Task: estimate the PBE+SOC result for cubic BaSnO₃ [Pm-3m, No. 221] (-1% uniaxial strain parallel to [001]).
Answer: volume 14.6 Å³/atom
Experimentally, unstrained BaSnO3 (Pm-3m) has a volume of 13.87 Å³/atom (diffraction).

Q: What does PBEsol give for tetragonal Pb₂TiSnO₆ [I4mm, No. 107]?
A: The volume is 12.9 Å³/atom.

Task: estimate the PBEsol result for trigonal ordered CdS₀.₅Se₀.₅ [P3m1, No. 156] (P3m1 atomic arrangement with 17% mixed pairs).
Answer: volume 26.3 Å³/atom

Q: What does PBEsol give for Cu3ZnO4 [Cmmm]?
A: The volume is 9.3 Å³/atom.

Q: What does PBEsol give for Hf2TiSiO8 [I-4m2]?
A: The volume is 11.3 Å³/atom.

Q: What does PBEsol give for rhombohedral TiBiSc₂O₆ [R3, No. 146]?
A: The volume is 12.3 Å³/atom.

Q: What does MACE-MPA-0 (machine-learned potential) give for tetragonal Ti₃MoRuCo [P4mm, No. 99] ((001) plane strained biaxially by +0.5%)?
A: The volume is 14.6 Å³/atom.

Q: What does PBE give for monoclinic MnSbSe₂I [C2/m, No. 12] (FM ordering)?
A: The volume is 28.0 Å³/atom.
As measured, MnSbSe2I (C2/m) has a volume of 27.15 Å³/atom (153 K, diffraction).

Q: What does GFN1-xTB (tight binding) give for rhombohedral ordered Ge₀.₂₅Si₀.₇₅C [R3m, No. 160] (at 10 gigapascals)?
A: The volume is 10.9 Å³/atom.

Q: What does SCAN give for ZrWC [P3m1]?
A: The volume is 14.3 Å³/atom.

Q: What does PBE give for hexagonal MoNbN₂ [P-6m2, No. 187]?
A: The volume is 10.4 Å³/atom.

Task: estimate the PBEsol result for hexagonal TiMo₃N₄ [P-6m2, No. 187] (-0.8% uniaxial strain parallel to [11-20]).
Answer: volume 9.7 Å³/atom

Q: What does rev-vdW-DF2 give for orthorhombic AlBN₂ [Pmma, No. 51]?
A: The volume is 11.7 Å³/atom.

Q: What does PET-OMat-S (machine-learned potential) give for tetragonal Ag₃In [I4/mmm, No. 139] (at 6 gigapascals)?
A: The volume is 17.8 Å³/atom.
In experiments on Ag3In (Pm-3m) at ambient pressure, the volume is 17.79 Å³/atom (diffraction).

Q: What does r2SCAN+D3(BJ) give for tetragonal BiF₅ [I4/m, No. 87]?
A: The volume is 14.4 Å³/atom.
In experiments on BiF5 (I4/m), the volume is 15.26 Å³/atom (diffraction).

Q: What does MACE-MPA-0 (machine-learned potential) give for monoclinic ordered Sn₀.₂₅Si₀.₇₅O₂ [C2/m, No. 12]?
A: The volume is 9.1 Å³/atom.

Task: estimate the PBE result for monoclinic Ti₁₈Fe₅Sn₄ [Pm, No. 6].
Answer: volume 16.8 Å³/atom

Task: estimate the r2SCAN result for double perovskite Cs₂AgInBr₆.
Answer: volume 33.9 Å³/atom

Task: estimate the MACE-MPA-0+D3(BJ) (machine-learned potential) result for trigonal ordered Sn₀.₈Ge₀.₂Se₂ [P-3m1, No. 164].
Answer: volume 25.0 Å³/atom

Q: What does MACE-MPA-0+D3(BJ) (machine-learned potential) give for trigonal In₂Ga₂SSe₃ [P3m1, No. 156]?
A: The volume is 26.7 Å³/atom.

Q: What does PBE give for monoclinic BaPbZr₂O₆ [Pm, No. 6]?
A: The volume is 15.1 Å³/atom.

Task: estimate the MACE-MPA-0 (machine-learned potential) result for trigonal Zr₃CN₂ [P-3m1, No. 164] (+0.75% uniaxial strain parallel to [1-100]).
Answer: volume 12.5 Å³/atom

Task: estimate the PET-OMAD-S (machine-learned potential) result for orthorhombic Pt₂TaSi [Pmc2₁, No. 26] (+1.5% uniaxial strain parallel to [001]).
Answer: volume 15.5 Å³/atom

Q: What does PBE give for tetragonal KIn₂CP [P4mm, No. 99] ((110) plane strained biaxially by -0.75%)?
A: The volume is 26.0 Å³/atom.

Q: What does MACE-MPA-0 (machine-learned potential) give for cubic EuAu₂Sn [Fm-3m, No. 225] ((110) plane strained biaxially by +1.2%)?
A: The volume is 23.6 Å³/atom.

Task: estimate the SevenNet-l3i5+D3(BJ) (machine-learned potential) result for Si2COS [Cc] (-0.8% uniaxial strain along [010]).
Answer: volume 15.6 Å³/atom

Task: estimate the PBE+D3(BJ) result for CdI2-type MgBr₂ [P-3m1, No. 164] ((0001) plane strained biaxially by -1%).
Answer: volume 25.9 Å³/atom

Task: estimate the SevenNet-l3i5 (machine-learned potential) result for orthorhombic BaSrCoNiO₅ [Pmmm, No. 47].
Answer: volume 13.4 Å³/atom

Task: estimate the PBE result for monoclinic TiNb₅C₃N₃ [Cm, No. 8] ((010) plane strained biaxially by -0.8%).
Answer: volume 10.8 Å³/atom

Q: What does MACE-MPA-0 (machine-learned potential) give for tetragonal Pt₂AlCu₉ [P4/mmm, No. 123]?
A: The volume is 12.8 Å³/atom.

Task: estimate the PBE result for LaNiGa [P21/c].
Answer: volume 20.9 Å³/atom
Measurements on LaNiGa (P21/c) find a volume of 20.64 Å³/atom (diffraction).

Q: What does PET-OMAD-S (machine-learned potential) give for orthorhombic Cs₂Au₂Br₃Cl₃ [Fmm2, No. 42] ((100) plane strained biaxially by -3.6%) (remark: doubtful: this method may have relaxed the cell to another structure than the given one)?
A: The volume is 29.9 Å³/atom.